Calculated properties

rhombohedral YSc2GaN4 (yttrium scandium gallium nitride) (space group R3m) / PET-MAD-S 1.6+D3(BJ) (machine-learned potential) / stiffness matrix element C44: 106.0 GPa
orthorhombic NaInOS (space group Pmm2) / HSE06 / calculated direct band gap: 1.427 eV
tetragonal Li3PS4 (space group I-42m) / GGA-PBE / calculated direct band gap: 2.771 eV
cubic Sb (space group Pm-3m) / GGA-PBEsol / average Fermi velocity: 15.84 10⁵ m/s
KBiS2 (space group R-3m) / r²SCAN / average volume per atom: 27.3 A^3/atom [experiment: volume = 27.18 Å³/atom (293 K, diffraction)]
tetragonal ordered Ba0.5Sr0.5ZrO3 (space group I-42m) / GGA-PBEsol / average volume per atom: 14.2 A^3/atom
ordered SiAs0.5P0.5, nanosheet, +2% in-plane biaxial strain / GGA-PBE (remark: doubtful) / E_vac − E_VBM: 5.70 eV
trigonal Mo-Ru-Ir-Al compound MoRu2Ir2Al4 (space group P3m1), +3% axial strain in the [0001] direction / GGA-PBEsol / average volume per atom: 16.7 A^3/atom
orthorhombic ordered Rb0.75Li0.25Ge (space group Pnma) / GGA-PBEsol / effective mass of electrons: 0.31 mₑ
rhombohedral PbSnSeTe (space group R3m), (0001) plane strained biaxially by -1.2% / GGA-PBEsol / unit-cell parameter a: 4.328 Å / lattice parameter c: 21.72 Å / theoretical density: 7.529 g/cm3 / average nearest-neighbor distance ⟨d_NN⟩: 3.034 Å / minimum first-shell distance around Pb: 3.070 Å / maximum first-shell bond length around lead: 3.179 Å
trigonal GeHfCSn (space group P3m1) / GGA-PBEsol / mean density of states in a window of roughly ±0.2 eV centred on E_F: 0.492 states/eV per atom / average Fermi velocity: 3.651 10⁵ m/s
hexagonal-diamond Ge (space group P63/mmc) / GFN1-xTB (tight binding) / VRH shear modulus G: 30.99 GPa / Hill Young's modulus E_H: 80.99 GPa / stiffness matrix element C11: 114.8 GPa / stiffness matrix element C12: 54.82 GPa / stiffness matrix element C13: 40.29 GPa / stiffness matrix element C33: 128.2 GPa [experiment: Ge (Fd-3m): Young's modulus = 128 GPa; Ge (diamond cubic, Fd-3m): shear modulus = 52 GPa (300 K, square root of c44(c11-c12)/2 from single-crystal constants)]
trigonal ordered Ge0.375Si0.625 (space group P3m1) / GGA-PBE / average volume per atom: 21.7 A^3/atom
cubic Mn-Fe compound MnFe3 (space group Pm-3m) / GGA-PBEsol (remark: doubtful) / minimum optical phonon frequency ω_min at the Γ point (imaginary modes negative): 155.8 1/cm
tetragonal BaCu2Se2 (barium copper selenide) (space group I4/mmm) / WC / B_0: 64 GPa
trigonal TiSiC2 (space group P3m1), (0001) plane strained biaxially by +3% / PET-OMat-S (machine-learned potential) / E_strain: 21.61 meV atom⁻¹ / average in-plane stress (tensile positive): 9.169 GPa
CdWMoO6 (cadmium tungsten molybdenum oxide), nanosheet / GGA-PBEsol / vacuum work function: 4.56 eV
tetragonal BaTiO3 (barium titanium oxide) (space group I4/m), (001) plane strained biaxially by -1% / r²SCAN / average volume per atom: 15.1 A^3/atom [experiment: unstrained BaTiO3 (R3m): volume = 12.85 Å³/atom (diffraction)]
α-Si3N4, (10-10) plane strained biaxially by -1% / SevenNet-0 (machine-learned potential) / E_strain: 3.016 meV atom⁻¹ / average in-plane stress (tensile positive): -4.586 GPa
trigonal SnC (tin carbide) (space group P3m1) / r²SCAN / theoretical density: 6.753 g/cm3 / average nearest-neighbor distance ⟨d_NN⟩: 2.185 Å / unit-cell parameter a: 3.568 Å / lattice parameter c: 14.58 Å / shortest interatomic distance involving Sn: 2.184 Å
AuCuSn2 (space group Pmma) / PET-OMat-S (machine-learned potential) / E_f: -0.10 eV/atom
orthorhombic ordered In0.5Ga0.5P0.5As0.5 (space group I212121) / PBE+D3(BJ) / E_f: -0.26 eV/atom
tetragonal Co-Pd-Cu compound Co2Pd5Cu21 (space group P4/mmm) / GGA-PBE / largest local spin magnetic moment μ_spin: 1.450 μ_B
tetragonal Cd2CrMoO8 (cadmium chromium molybdenum oxide) (space group I-4m2) / MS2 (remark: doubtful) / calculated direct band gap: 2.837 eV
ordered Ge0.5Sn0.5SSe, nanosheet / LDA / calculated direct band gap: 0.494 eV
Cs2NiBi2 (space group Cmcm) / GGA-PBE / average volume per atom: 41.0 A^3/atom
tetragonal LiMnPO4 (space group P-42c) / SevenNet-l3i5 (machine-learned potential) / energy relative to the ordered I-4 structure: 4.183 meV atom⁻¹
hexagonal ordered Sn0.5Ge0.5 (space group P63mc) / GGA-PBEsol / B_0: 53 GPa
cubic Mn3SnN (manganese tin nitride) (space group Pm-3m), constrained to the Mn3GaN lattice / HSE06 (remark: doubtful: the run may have ended in a false, metastable or unconverged electronic or spin state) / largest local spin magnetic moment μ_spin: 0.843 μ_B [experiment: unstrained Mn3SnN (T1 tetragonal (c/a > 1)): ordered moment = 3.5 μB (for Mn, Mn(III) site, approximate, preliminary data, neutron diffraction)]
rhombohedral ZnSiO3 (space group R32), (0001) plane strained biaxially by +2% / SevenNet-l3i5 (machine-learned potential) / E_strain: 10.08 meV atom⁻¹ / average in-plane stress (tensile positive): 8.554 GPa
tetragonal ordered Ga0.5In0.5N (space group P4/mmm) / LDA (remark: doubtful: it includes the strain energy of another functional's geometry) / E_f: -0.06 eV/atom
trigonal SnSi5 (tin silicide) (space group P3m1) / LDA / VRH shear modulus G: 45.81 GPa / Hill Young's modulus E_H: 115.7 GPa / stiffness matrix element C11: 142.8 GPa / stiffness matrix element C12: 56.31 GPa / stiffness matrix element C13: 40.91 GPa / stiffness matrix element C33: 170.1 GPa